Calculated properties

We ran HSE06 hybrid DFT on a (010) slab of CoGa2 (Fddd, #70) (8.7 Å film) and found that its theoretical bandgap is 0.00 eV.

We ran DFT (PBEsol) on the (010) surface of Cs2NH5 (Cm) (4.4 Å film) and found that its theoretical bandgap is 2.55 eV.

We ran r2SCAN+SOC on a (010) slab of Rb2ZrCl4Br2 (C2/m, #12) (10.9 Å film) and found that its theoretical bandgap is 3.52 eV. In the lab, bulk Rb2ZrCl4Br2 (alloy, Fm-3m) shows an optical gap of 3.78 eV (optical band gap).

When a (010) slab of PbSn2Te3 (Immm, #71) (6.3 Å film) is calculated with HISS+SOC, the theoretical bandgap is 0.81 eV.

When Cs2PbSbH (P21/m, #11) is calculated with r2SCAN meta-GGA, the theoretical bandgap is 0.52 eV.

When a (100) slab of Cd4HgS5 (Imm2, #44) (8.3 Å film) is calculated with HSE06 hybrid DFT, the theoretical bandgap is 2.39 eV.

When a (11-20) slab of MgCuP (P63mc, #186) (5.9 Å film) is calculated with vdW-DF2 (remark: doubtful: the cells may differ in a second way, such as a distortion that only some of them made, so their differences needn't come from the stated change), the theoretical bandgap is 1.23 eV.

When a (100) slab of Y3Pt (Pnma, #62) (10.5 Å film) is calculated with r2SCAN meta-GGA, the theoretical bandgap is 0.00 eV.

When a two-dimensional structure of Zr3NbS8 (R-3m, #166) (2 layers) is calculated with HSE06 hybrid DFT, the theoretical bandgap is 0.00 eV.

We ran HSEsol on a (110) slab of CoPt2Ni (Pmm2, #25) (4.3 Å film) and found that its theoretical bandgap is 0.00 eV.

We ran r2SCAN+rVV10 on NpO2F2 (neptunyl fluoride) (R-3m, #166) (remark: doubtful) and found that its theoretical bandgap is 0.00 eV.

We ran r2SCAN meta-GGA on the (001) surface of ZrIr2 (I41/amd) (6.2 Å film) and found that its theoretical bandgap is 0.00 eV. In the lab, bulk ZrIr2 (Fd-3m) shows a band gap of 0 eV (a metal, no gap).